{"formula": "MoAl4", "sg": "Cm", "case": "Bi substituting for Al (site 4 of 7), 1 in 24", "xc": "DFT-PBEsol", "density of states within about 0.4 eV of the Fermi energy [states/eV per atom]": 0.217}
{"formula": "(0 0 1) HfNbSn surface", "sg": "No. 139", "case": "film thickness 15.2 Å", "xc": "DFT-PBEsol", "γ_surf [J/m^2]": 1.3}
{"formula": "TaSe₂ (tantalum diselenide)", "sg": "No. 166", "case": "isolated sheet, thickness of 4 layers", "xc": "vdW-DF2", "work function [eV]": 5.1, "experiment": "TaSe2 (P63/mmc): work function = 5.5 eV (film, 4 layers, in-situ ultraviolet photoemission)"}
{"formula": "BeCu₂Cl₄", "sg": "No. 121", "xc": "M06-SX", "theoretical electronic band gap [eV]": 4.4}